Computed values

crystal & space group & system & experiment & method & remark & result \\
\hline
B2 PdCu & No. 221 & under uniaxial strain of -2% in the [110] direction & - & PBEsol & doubtful & density of states within about 0.2 eV of the Fermi level 0.724 states/eV per atom \\
Au & Fm-3m & at 6 GPa & - & PBE+SOC & - & density of states within about 0.2 eV of the Fermi level 0.288 states/eV per atom; mean Fermi velocity 13.18 10⁵ m/s \\
BeZnSeTe & P3m1 & - & - & PBEsol & - & lattice constant a 3.960 Å; lattice constant c 6.520 Å; density 5.268 g/cm³; mean distance to the nearest neighbour 2.329 Å; shortest distance from Be to its first shell of neighbours 2.222 Å; longest distance from Be to its first shell of neighbours 2.432 Å \\
InAl2PAs2 & No. 119 & - & - & PBEsol & doubtful & mean electronic relative permittivity 10.40; mean lattice thermal conductivity at 300 K 16.67 W/(m K); lattice thermal conductivity across the c axis at 300 K 19.68 W/(m K); lattice thermal conductivity along the c axis at 300 K 10.65 W/(m K); mean lattice thermal conductivity at 300 K with a single isotope of each element 16.70 W/(m K); long-wavelength refractive index (mean over directions) 3.225 \\
Ru2AlSi & P4/mmm & - & - & r²SCAN & doubtful: it includes the strain energy of another functional's geometry & energy of mixing from RuAl and RuSi in the Pm-3m structure -73.11 meV/atom \\
anatase (TiO2) & - & under 5 GPa pressure & TiO2 (anatase, I41/amd) at ambient pressure: band gap = 3.2 eV & GW (G₀W₀@PBE) & - & theoretical band gap 3.56 eV \\
Ti2MoRu & No. 123 & - & - & PBEsol & - & lowest optical phonon at the zone centre (negative if imaginary) 146.4 cm⁻¹; resistivity from phonons at 300 K (in the basal plane) 9.231 μΩ cm; resistivity from phonons at 300 K (along c) 10.73 μΩ cm; electron-phonon coupling constant λ 0.411; electrons' mean free path at 300 K 7.872 nm \\
GaAl3Sb4 & No. 121 & - & - & r²SCAN & - & mean electron mass 0.16 electron masses \\
LuAuGe & No. 186 & under biaxial strain of +4.5% in the (0001) plane, other dimensions fixed & - & PBEsol & - & density of states within about 0.2 eV of the Fermi level 0.169 states/eV per atom; Drude plasma energy (mean over directions) 1.768 eV; Drude plasma energy (in the basal plane) 1.957 eV; Drude plasma energy (along c) 1.310 eV; resistivity times mean free path, ρλ (mean over directions) 77.15 10⁻¹⁶ Ω m²; resistivity times mean free path, ρλ (in the basal plane) 65.37 10⁻¹⁶ Ω m² \\
Ti & No. 191 & +1% [1-100] uniaxial strain, lateral dimensions fixed & - & PBEsol & - & mean distance to the nearest neighbour 2.674 Å; shortest distance from Ti to its first shell of neighbours 2.612 Å; longest distance from Ti to its first shell of neighbours 2.980 Å \\
In2AlN3 & P-3m1 & +1.5% shear strain between [0001] and [11-20] & - & PBEsol & - & energy relative to the unstrained cell 0.858 meV/atom; shear stress 1.662 GPa \\
CaGaSiH & No. 156 & (0001) biaxial strain, ε = -1.5% & unstrained CaGaSiH (P3m1): a = 4.091, c = 4.763 Å (diffraction) & PBEsol & - & lattice constant a 3.993 Å; lattice constant c 4.664 Å; density 3.582 g/cm³; shortest distance from Ca to its first shell of neighbours 2.324 Å; longest distance from Ca to its first shell of neighbours 2.324 Å \\
rock-salt SnAs & No. 225 & under 4.5 GPa pressure & - & WC & without LO-TO splitting & top optical phonon 119 cm⁻¹ \\
zinc-blende InP & No. 216 & - & electron mass = 0.077 m_e (conductivity) & PBE+D3 & - & mean electron mass 0.05 electron masses \\
KO3Br & No. 160 & - & volume = 16.95 Å³/atom (diffraction) & PET-OMAD-S (machine-learned potential) & - & volume 16.8 Å³ per atom \\
zinc-blende CdTe & No. 216 & +3% [001] uniaxial strain, lateral dimensions fixed & - & PET-OMat-S (machine-learned potential) & - & energy relative to the unstrained cell 4.545 meV/atom; uniaxial stress, positive in tension 1.313 GPa \\